{"formula": "Sn₀.₉₃₈Mn₀.₀₆₂S", "sg": "Pnma", "case": "configurationally random alloy", "xc": "r²SCAN+rVV10", "volume per atom [A^3/atom]": 24.3}
{"formula": "Sr₂Cr₀.₂₅Al₀.₇₅TaO₆", "sg": "Fm3̄m", "case": "configurationally random alloy", "xc": "r²SCAN+U", "volume per atom [A^3/atom]": 11.9}
{"formula": "Ta0.25Zr0.75Ir3", "sg": "Pm-3m", "case": "random alloy", "xc": "DFT-r2SCAN", "volume per atom [A^3/atom]": 15.3}
{"formula": "SrRu₂O₆", "sg": "P3̄1m", "xc": "DFT-r2SCAN", "volume per atom [A^3/atom]": 13.8}
{"formula": "LaCuZr₂N₄", "sg": "Cmcm", "xc": "DFT-r2SCAN", "volume per atom [A^3/atom]": 12.9}
{"formula": "Zr6C3O2", "sg": "C2/m", "xc": "DFT-r2SCAN", "volume per atom [A^3/atom]": 13.8}
{"formula": "Pb₂CeCl₈", "sg": "C2/m", "xc": "r²SCAN+rVV10", "volume per atom [A^3/atom]": 29.5}
{"formula": "ZrRh₀.₂₅Co₀.₇₅P", "sg": "Pnma", "case": "configurationally random alloy", "xc": "DFT-r2SCAN", "volume per atom [A^3/atom]": 14.2}
{"formula": "Sb₂Po₂S", "sg": "R3̄m", "xc": "r²SCAN+rVV10", "volume per atom [A^3/atom]": 31.1}
{"formula": "monoclinic LaMn₇O₁₂", "xc": "r²SCAN+U", "volume per atom [A^3/atom]": 10.5}
{"formula": "Ca₃Ni", "sg": "Cmcm", "xc": "r²SCAN+rVV10", "volume per atom [A^3/atom]": 30.1}
{"formula": "C₁₆H₆Cu₂N₁₆", "sg": "P2₁/c", "xc": "r²SCAN+rVV10", "volume per atom [A^3/atom]": 11.6}
{"formula": "CdZnSe (11.4% Cd)", "sg": "P6₃mc", "case": "configurationally random alloy", "xc": "r²SCAN+rVV10", "volume per atom [A^3/atom]": 23.1}
{"formula": "Ca₀.₅Ce₀.₅Rh₂", "sg": "Fd3̄m", "case": "configurationally random alloy", "xc": "DFT-r2SCAN", "volume per atom [A^3/atom]": 17.7}
{"formula": "YPt₂B₂C", "sg": "I4/mmm", "xc": "DFT-r2SCAN", "volume per atom [A^3/atom]": 12.8}
{"formula": "SrZrO₃", "sg": "Pnma", "xc": "DFT-r2SCAN", "volume per atom [A^3/atom]": 13.9, "experimental value": "volume 13.79 Å³/atom (diffraction)"}